Simulation summary

Calculations on a neutral oxygen self-interstitial in AgO₈Pd₆Y (Pm3̄, No. 200) (relative to the pure elements, supercell of 32 atoms) with HSE06 hybrid DFT (remark: doubtful: it includes the strain energy of another functional's geometry) yield an energy of formation of 4.25 eV.
With PBEsol+DMFT, we obtain for the (010) surface of FePd5 (Cmmm) (5.7 Å film) a max. long-lived d moment (PM state) of 2.985 μB and a largest instantaneous d-shell magnetic moment of 3.088 μB.
Calculations on an antimony atom occupying a tin lattice site (site 1 of 2) in AgPd₁₂Sn₃ (P4/mmm, No. 123) (site fraction 1/6) with DFT (PBEsol) yield a substitutional energy of 0.40 eV.
Calculations on the (100) facet of Ni₅Pt₄ (I4/mmm, No. 139) (3.9 Å thin film) with DFT (PBEsol) (remark: doubtful) yield a magnetic moment of 0.63 Bohr magnetons per atom.
As measured, Pu2O3 (P-3m1) has a = 3.84, c = 5.957 Å (diffraction). Calculations on hexagonal plutonium(III) oxide with DFT (PBEsol) yield a unit-cell edge length a of 3.723 angstrom and a cell length c of 5.834 angstrom.
Calculations on the (001) facet of rutile-type palladium(II) fluoride (P4₂/mnm, No. 136) (3.5 Å thin film) with r2SCAN meta-GGA yield an ionisation energy of 5.69 eV.
With BEEF-vdW, we obtain for the (110) facet of N₂Si (Pa3̄, No. 205) (9.4 Å thin film) (remark: doubtful: it includes the strain energy of another functional's geometry) a γ_surf of 4.39 J m⁻².
Calculations on Re substituting for Lu in M-type LuTaO4 (C2/c) (1 in 4) with r2SCAN+D3(BJ) yield a calculated largest energy gap near the Fermi level of 2.338 eV and a calculated HOMO-LUMO gap of 0.530 eV.
Calculations on the (100) facet of Co₄MnNi₄ (I4/mmm, No. 139) (7.4 Å thin film) with HSE12 yield a magnetic moment of 1.71 Bohr magnetons per atom.
Calculations on rubidium hexafluorobromate(V) (R3̄m, No. 166) with r2SCANh yield a calculated bandgap of 5.13 eV.
With r2SCAN meta-GGA, we obtain for Nb2MoRu9 (P4/mmm) a unit-cell edge length a of 3.856 angstrom and a cell length c of 11.59 angstrom.
Calculations on MnCo10Ni (Pmm2) with HSEsol (remark: doubtful: the result may owe much to the strain of another method's geometry) yield a magnetic moment of 1.85 Bohr magnetons per atom.
Calculations on a lead atom occupying a bismuth lattice site in BiIrS (Pca2₁, No. 29) (site fraction 1/8) with DFT (PBEsol) yield a substitutional energy of 0.61 eV.
Calculations on an iridium atom occupying an indium lattice site in indium disilicate (Fd3̄m, No. 227) (site fraction 1/8) with r2SCAN meta-GGA yield a unit-cell edge length a of 9.424 angstrom, a ⟨d⟩ from the doped site to its 2 NNs of 2.001 angstrom and a relative variation of the volume per atom of -0.312 %.
Calculations on AlCrF₆ (P3̄1c, No. 163) with r2SCAN meta-GGA yield a unit-cell edge length a of 4.728 angstrom and a cell length c of 8.717 angstrom.
With DFT (PBEsol), we obtain for AuCu₂In₄ (C2/m, No. 12) a formation enthalpy of -0.07 eV per atom.
With SevenNet-0 (machine-learned potential), we obtain for the (101̄1) facet of Mo₃N₂ (R3̄m, No. 166) (7.3 Å thin film) a γ_surf of 1.64 J m⁻².
Calculations on SrCa2ZnO4 (Cmcm) with HSEsol yield a calculated largest energy gap near the Fermi level of 4.708 eV and a calculated HOMO-LUMO gap of 4.708 eV.
Calculations on ordered K₀.₅Na₀.₅Li₂AgI₄ (Cm, No. 8) with HISS yield an electron effective mass m* of 0.35 m₀.
Calculations on In₂ScY₂ (P4/mbm, No. 127) with DFT (PBEsol) yield a bulk modulus B_0 of 65 GPa.
With r2SCAN meta-GGA, we obtain for a silver atom occupying a molybdenum lattice site in C₄MoNb₂Ti (I4̄m2, No. 119) (site fraction 1/4) a unit-cell edge length a of 4.436 angstrom, a cell length c of 8.862 angstrom, a ⟨d⟩ from the doped site to its 6 NNs of 2.319 angstrom and a relative variation of the volume per atom of 1.519 %.
Calculations on a neutral hafnium-on-tantalum antisite in HfSi₆TaZr (P2, No. 3) (relative to the pure elements, supercell of 36 atoms) with DFT (PBEsol) yield an energy of formation of 0.03 eV.
With PET-MAD-S 1.6 (machine-learned potential), we obtain for a neutral indium-on-antimony antisite (site 1 of 2) in InSb₄Te₇ (P3̄m1, No. 164) (relative to the pure elements, supercell of 36 atoms) (remark: doubtful: it includes the strain energy of another functional's geometry) an energy of formation of -0.83 eV.
With r2SCAN meta-GGA, we obtain for a lead atom occupying an indium lattice site (site 3 of 3) in ordered In₀.₇₅Ga₀.₂₅P₀.₅As₀.₅ (P4̄m2, No. 115) (site fraction 1/12) (remark: doubtful) a total spin magnetic moment of the cell of 0.250 μB and a maximum local spin moment of 0.036 μB.